Simulation summary

With r2SCAN, we obtain for CsRbLi4BiSb in Pmm2, No. 25 (at 8 GPa) a theoretical band gap of 1.38 eV.
With HSE06, we obtain for Sc4NbTe4 in C2/m, No. 12 a density of states within about 0.2 eV of the Fermi level of 0.445 states/eV per atom.
With PET-OMat-S (machine-learned potential), we obtain for TiCoGe in P-62m (+3.6% biaxial strain in the (0001) plane, other dimensions held) an energy relative to the unstrained cell of 35.61 meV/atom and a mean in-plane stress, positive in tension of 10.53 GPa.
With HSE06+D3(BJ), we obtain for N2S3O2 in C2/c, No. 15 (remark: without LO-TO splitting) a top optical phonon of 1271 cm-1.
Calculations on CaZrTiPt2 in I-4m2 with rVV10 (remark: doubtful: it includes the strain energy of another functional's geometry) yield an energy of formation of -0.76 eV/atom.
Calculations on YAl in Cmcm, No. 63 with PBEsol yield a lowest optical phonon at the zone centre (negative if imaginary) of 122.7 cm⁻¹.
Calculations on YLuV2O8 in I-4m2, No. 119 with PBEsol yield a shear modulus (Hill average) of 52.99 GPa, a Young's modulus (Hill average) of 141.4 GPa, an elastic constant C11 of 256.6 GPa, an elastic constant C12 of 53.18 GPa and an elastic constant C13 of 90.03 GPa.
Calculations on Ba2ZrTiN4 in P4mm, No. 99 (+1.2% biaxial strain in the (001) plane) with HSE06 yield a theoretical smallest direct gap of 1.952 eV, an energy relative to the unstrained cell of 3.289 meV/atom and a mean in-plane stress, positive in tension of 2.585 GPa.
Calculations on MgAg2GeS4 in I-4, No. 82 with PBEsol yield an elastic Debye temperature of 242.9 K.
Calculations on V5Cu in Cmmm, No. 65 with PBEsol yield an elastic Debye temperature of 410.6 K.
Measurements on unstrained CoFe (Pm-3m) find a saturation moment per atom of 2.42 μB (ordered alloy). With r2SCAN, we obtain for B2 CoFe in Pm-3m (-3% biaxial strain in the (111) plane) a net moment of 2.38 μB/atom.
Experiment gives unstrained SnS2 (CdI2 type, P-3m1) a band gap of 2.21 eV (single crystal, 300 K, indirect, allowed transitions, optical absorption). Calculations on 1T-tin disulfide (-3% uniaxial strain along [1-100], other dimensions held) with HSE06+D3(BJ) yield a theoretical band gap of 2.13 eV.
With DSH, we obtain for Mg3ZnO4 in Imm2, No. 44 (at 12 GPa) a theoretical smallest direct gap of 6.636 eV.
Calculations on CdAl2SeTe3 in P1 with MS0 yield an energy of formation of -0.61 eV/atom.
With r2SCAN, we obtain for InGa2AlSb4 in Amm2, No. 38 (-2% biaxial strain in the (100) plane) a lattice constant a of 4.478 Å, a lattice constant b of 8.658 Å, a lattice constant c of 12.26 Å, a density of 5.367 g/cm³, a mean distance to the nearest neighbour of 2.652 Å and a shortest distance from Al to its first shell of neighbours of 2.649 Å.
Calculations on Sr2Ir2GaSi in P4mm, No. 99 with r2SCAN yield a density of states within about 0.4 eV of the Fermi level of 0.454 states/eV per atom.
With PBEsol, we obtain for VSb2 in I4/mcm (remark: without LO-TO splitting) a top optical phonon of 240 cm-1.
With PET-MAD-S 1.6+D3(BJ) (machine-learned potential), we obtain for RbBaHgSb in F-43m, No. 216 a bulk modulus of 25 GPa.
With HSE12s, we obtain for Li2TiCl6 in R-3, No. 148 (on the lattice of Li2HfCl6) a theoretical smallest direct gap of 3.846 eV.
Calculations on RhPt3 in Pmmm with PBEsol yield a phonon-limited resistivity at 300 K of 9.7 μΩ cm.
With HSE06, we obtain for RbK2TlBr4 in P2/m, No. 10 (+3.6% biaxial strain in the (001) plane) a theoretical band gap of 4.62 eV.
In the lab, HBr (Cmc21) at ambient pressure shows a volume of 23.36 Å³/atom (diffraction). With LDA, we obtain for hydrogen bromide phase III (at 1 GPa) a volume of 17.1 Å³/atom.
Calculations on SrZn2O3 in Immm, No. 71 with r2SCAN yield an energy of formation of -2.06 eV/atom.
Calculations on Li2SnF6 in P-31m with HSE06 yield a theoretical band gap of 7.87 eV.